Computed values

Within OFR2, intermetallic MgSc2Sn2 [P4/mbm, No. 127] is found to have a D(E) averaged from about 0.2 eV below to about 0.2 eV above EF of 0.401 states/eV per atom.
A cobalt-on-silicon substitution (Co_Si) (site 3 of 4) in ordered Ge0.125Si0.875 [P-4m2, No. 115] (substituted fraction x = 1/28) was studied in DFT (r2SCAN), where its net spin magnetisation per cell equals 0.999 Bohr magnetons and its maximum site-projected spin moment equals 0.950 Bohr magnetons.
Within PBEsol+D3(BJ), a (0 1 0)-oriented GaAlSSe2 surface [Cc, No. 9] (d_slab = 11.5 Å) is found to have an ionization energy of 5.73 eV.
A (1 0 0) slab of yttrium copper silicide (YCu2Si2) [I4/mmm, No. 139] (d_slab = 5.9 Å) was studied in DFT (r2SCAN), where its mean distance to the closest neighbouring atom equals 2.462 Å, its vertical distance between the film's topmost and bottommost nuclei equals 4.237 Å and its shortest interatomic distance equals 2.314 Å.
Within DFT (r2SCAN), Ti5Al2CN2 [R-3m] is found to have an a of 3.016 Å and a unit-cell parameter c of 48.16 Å.
Within DFT (r2SCAN), zirconium nickel germanide (ZrNiGe) [Pnma, No. 62] is found to have a mass density of 7.927 g/cm³, a mean distance to the closest neighbouring atom of 2.520 Å, an a of 6.559 Å, a lattice constant b of 3.880 Å, a unit-cell parameter c of 7.327 Å and an average distance from Zr to its 16 nearest neighbors of 3.052 Å. When it is measured, a = 6.553, b = 3.883, c = 7.36 Å (quoted from experiment, on the paper's own axes).
Within DFT-PBEsol, intermetallic Ni2CoIn2 [P-3m1, No. 164] is found to have a volume of 15.3 Å³ per atom.
Within TM, intermetallic Ta2Pd3 [I4/mmm, No. 139] (remark: doubtful: it includes the strain energy of another functional's geometry) is found to have an E_form of -0.30 eV/atom.
Y6Pt13Ga4 [Im-3m] was studied in SCAN+rVV10, where its D(E) averaged from about 0.4 eV below to about 0.4 eV above EF equals 0.324 states/eV per atom.
Within SevenNet-l3i5 (machine-learned potential), the (110) surface of Hf3RhCo2 [P4/mmm] (8.9 Å film) is found to have a γ_surf of 1.17 J/m2.
a (11-20)-oriented ordered Ga0.5Al0.5As surface [P-3m1, No. 164] (d_slab = 7.5 Å) was studied in SCAN+rVV10, where its D(E) averaged from about 0.2 eV below to about 0.2 eV above EF equals 0.321 states/eV per atom.
tantalum nickel sulfide (Ta3NiS6) [P6_322, No. 182] was studied in PBEsol+DMFT, where its largest local d moment surviving at long times in the paramagnet equals 0.502 Bohr magnetons and its largest instantaneous d-shell moment m_inst equals 1.093 Bohr magnetons.